Computed values

[hybrid DFT (HSE06)] InGa2As3 (space group Imm2), at p = 1.5 GPa: calculated band gap = 1.10 eV
[SevenNet-l3i5 (machine-learned potential)] NiVSbO6 (space group Cc) (remark: not the ground state): compression modulus = 43 GPa
[PET-OMat-S (machine-learned potential)] Ti6AlInC2 (space group Pmma), ε_biax = +1.5% in the (100) plane: strain energy = 5.846 meV atom⁻¹, direction-averaged in-plane stress σ_ip (positive for tension) = 4.118 GPa
[DFT (r2SCAN)] KMnMo2O8 (space group C2/m): magnetic moment = 0.00 μ_B/atom
[GFN1-xTB (tight binding)] InN (space group P-6m2): average volume per atom = 15.3 Å³/atom; vs expt.: InN (P63mc): volume = 15.39 Å³/atom (diffraction)
[DFT (PBE)] Be3La2P4 (space group P-6m2), ε_biax = -0.75% in the (0001) plane: unit-cell parameter a = 7.370 Å, unit-cell parameter c = 4.235 Å, ρ = 3.574 g/cm3, mean nearest-neighbour (NN) spacing = 2.295 Å, shortest Be–neighbor distance in the first coordination shell = 2.035 Å, distance from beryllium to the furthest atom in its first coordination sphere = 2.171 Å
[DFT (PBE)] Y2AlP3 (space group P-6m2): density of states within about 0.2 eV of the Fermi energy = 0.194 states/eV per atom
[DFT-LDA] Ge5SiN8 (space group I-4) (remark: doubtful: it includes the strain energy of another functional's geometry): ΔE_f = -0.58 eV atom⁻¹
[PET-MAD-S 1.6+D3(BJ) (machine-learned potential)] trigonal Te, +2% biaxial strain parallel to (0001), zero out-of-plane strain: frequency of the lowest Γ-point optical mode (negative values denote imaginary frequencies) = 84.77 1/cm
[rev-vdW-DF2] NbSeTe (space group P63mc), on the lattice of MoSeTe: mean nearest-neighbour (NN) spacing = 2.649 Å, average nearest-neighbor distance at the 6-coordinate Nb site = 2.685 Å
[DFT (PBE)] Li5VP2O9 (space group I4/mcm), ε_biax = +0.5% in the (100) plane: maximum local spin moment = 1.842 Bohr magnetons, strain energy = 0.119 meV atom⁻¹, direction-averaged in-plane stress σ_ip (positive for tension) = 0.841 GPa
[DFT (PBEsol)] MoReS3Se, sheet: density of states within about 0.2 eV of the Fermi energy = 0.470 states/eV per atom
[MACE-MPA-0 (machine-learned potential)] NiAl2 (space group I4/mmm): second-order elastic constant C11 = 131.8 GPa, second-order elastic constant C12 = 133.8 GPa, second-order elastic constant C13 = 124.4 GPa, second-order elastic constant C33 = 196.0 GPa, second-order elastic constant C44 = 96.59 GPa
[mBJ] LiCu7O4 (space group C2/m): conduction-band effective mass = 1.43 m_0
[DFT (PBE)] HfSnC2 (space group Cm), +3% shear strain between [010] and [001]: strain energy = 3.138 meV atom⁻¹, τ = 2.065 GPa
[BKS (force field)] SiO2 (space group P6522), uniaxial [0001] strain of +1.5%: strain energy = 1.141 meV atom⁻¹, axial stress under uniaxial loading (tensile positive) = 1.384 GPa
[DFT (r2SCAN)] CrF3 (space group R-3c): average volume per atom = 11.5 Å³/atom
[hybrid DFT (HSE06)] 3R-MoS2 (space group R3m), uniaxially strained by +2.4% along [11-20], zero transverse strain: calculated minimum direct band gap = 2.089 eV
[DFT (PBEsol)] WN2 (space group Fd-3m) (remark: doubtful): directionally averaged hole effective mass (harmonic mean) = 0.344 m_0
[DFT (PBEsol)] 2H delafossite CuGaO2, ε_biax = +1% in the (0001) plane: strain energy = 1.891 meV atom⁻¹, direction-averaged in-plane stress σ_ip (positive for tension) = 2.708 GPa
[DFT (PBEsol)] CuMn4O8 (space group R-3m), in the unit cell of LiMn4O8: calculated band gap = 0.00 eV
[DFT (PBE)] NbW2 (space group I4/mmm), ε_biax = -0.8% in the (001) plane: unit-cell parameter a = 3.189 Å, unit-cell parameter c = 9.757 Å, ρ = 15.41 g/cm3, mean nearest-neighbour (NN) spacing = 2.761 Å, shortest W–neighbor distance in the first coordination shell = 2.741 Å, distance from tungsten to the furthest atom in its first coordination sphere = 2.801 Å
[rev-vdW-DF2] MgSn3O4 (space group P4mm), at p = 1.5 GPa: unit-cell parameter a = 3.857 Å, unit-cell parameter c = 9.055 Å, ρ = 5.480 g/cm3, mean nearest-neighbour (NN) spacing = 2.140 Å, shortest O–neighbor distance in the first coordination shell = 1.980 Å, distance from oxygen to the furthest atom in its first coordination sphere = 2.266 Å
[DFT (PBEsol)] ErNi4Au (space group F-43m): magnetic moment = 0.62 μ_B/atom